DFT results

crystal, space group, case, expt., method, remark, result
BaSrMg2In6, "C222, no. 21", -4.5% (001) biaxial strain, -, r2SCAN, -, volume 27.1 Å³/atom
Pu2Pt2Pb, "P4/mbm, no. 127", -, -, LDA (VWN), -, net moment 2.04 μB/atom
Mn2P2O7, P21/c, -, Mn2P2O7 (C2/m): volume 11.45 Å³/atom (diffraction), r2SCAN, -, volume 11.3 Å³/atom
ScB3N4, "Amm2, no. 38", Imm2 site ordering, -, B3PW91, doubtful: a label or description may not fit the structure that was computed, calculated band gap 2.07 eV
IrPd2, "I4/mmm, no. 139", at 12 GPa, -, r2SCAN, -, density of states within about 0.2 eV of the Fermi level 1.612 states/eV per atom; mean Fermi velocity 3.499 10⁵ m/s
ScIr2Hf, "Fm-3m, no. 225", -, -, LDA, -, density of states within about 0.2 eV of the Fermi level 0.754 states/eV per atom; mean Fermi velocity 5.036 10⁵ m/s
CsMnNiCl6, "P312, no. 149", -, -, MACE-MPA-0 (machine-learned potential), without LO-TO splitting, top optical phonon 267 cm-1
InGaTa2O8, Cm, -, -, PBEsol, -, mean electron mass 0.72 m_e
BeSiSb2, "Amm2, no. 38", -, -, SevenNet-l3i5 (machine-learned potential), -, energy of formation 0.11 eV/atom
BiSbTe2Se2, "Cm, no. 8", at 0.5 GPa, -, r2SCAN, -, calculated band gap 0.79 eV
Sc2In3YP6, "P3m1, no. 156", -, -, MACE-MPA-0 (machine-learned potential), -, shear modulus (Hill average) 34.84 GPa; Young's modulus (Hill average) 92.03 GPa; elastic constant C11 141.1 GPa; elastic constant C12 56.34 GPa; elastic constant C13 59.97 GPa; elastic constant C33 135.5 GPa
aluminum telluride, "I4_1md, no. 109", -, Al2Te3 (phase not stated): band gap 2.5 eV, r2SCAN+D3(BJ), -, calculated band gap 2.04 eV
Ba3SnS4, "P4/mmm, no. 123", -, -, BEEF-vdW, -, energy of formation -1.80 eV/atom
Sn5C4O, Immm, +1.5% biaxial strain in the (001) plane, -, r2SCAN, -, longest distance from C to its first shell of neighbours 2.512 Å; strain normal to the (001) plane -0.821 %
USb, P63/mmc, started as wurtzite, "USb (6-coordinated, Fm-3m): bulk modulus 62 GPa", r2SCAN, doubtful, bulk modulus 23 GPa
VMoFe, P4/nmm, on the lattice of VCrFe, -, LAK, doubtful, net moment 0.54 μB/atom
MnC2N2S2, "C2/m, no. 12", uud spin arrangement, "MnC2N2S2 (C2/m): ordered moment 4.02 μB (for Mn, 1.5 K, neutron powder diffraction)", r2SCAN+D3(BJ), -, largest spin moment on one atom 4.414 μB; energy relative to the parallel start -36.90 meV per Mn atom
Ni2Cu4Al, R3m, -1.6% biaxial strain in the (0001) plane, -, PBEsol, doubtful, spin polarisation near the Fermi level -20.46 %
MnCu4Hg5, "P4/mmm, no. 123", +2.4% (001) biaxial strain, -, PBEsol, -, "density of states within about 0.2 eV of the Fermi level 0.374 states/eV per atom; spin polarisation near the Fermi level -28.23 %; largest spin moment on one atom 3.687 μB; mean in-plane stress, positive in tension 0.629 GPa"
Fe6ZnSi, "R-3m, no. 166", -, -, r2SCAN, -, volume 11.7 Å³/atom
Y3PSb2, "P-3m1, no. 164", +1.5% (0001) biaxial strain, -, PBEsol, -, volume 26.6 Å³/atom
O3-lithium chromium oxide, -, -, -, WC, not the ground state, mean electron mass 1.15 m_e
Co3CuAl2, "Cm, no. 8", -, -, r2SCAN, doubtful: it relaxed to a cell whose proportions differ from the given one's by over 8%, volume 11.9 Å³/atom
SnReS4, "C2/m, no. 12", -, -, optB86b-vdW, -, net moment 0.17 μB/atom
C4H6, C2/m, -, -, HSE06+D3(BJ), doubtful, hole mass (harmonic mean over directions) 1.304 m_e
ScV3CoO8, "Cc, no. 9", -, -, PBE+U, -, energy of formation -2.62 eV/atom
CdZn2STe2, "C222, no. 21", -1% (001) biaxial strain, -, HSE06, -, volume 24.6 Å³/atom
C7H3F2P, "P2_1/m, no. 11", -, -, LDA, doubtful, hole mass (harmonic mean over directions) 4.576 m_e
YAlTa2O8, "P2, no. 3", -, -, HSE06+BSE, -, binding energy of the lowest direct exciton 0.784 eV; energy of the lowest bright exciton 4.769 eV; reflectance at 589 nm 13.88 %; refractive index at 589 nm 2.188
AuVF6, R-3, +3% uniaxial strain along [0001], -, AM05, -, calculated band gap 0.92 eV
MnSn3O8, R-3m, -, -, HSE06, -, net moment 0.25 μB/atom
TaRhCu4, "F-43m, no. 216", -, -, SevenNet-l3i5 (machine-learned potential), without LO-TO splitting, top optical phonon 391 cm-1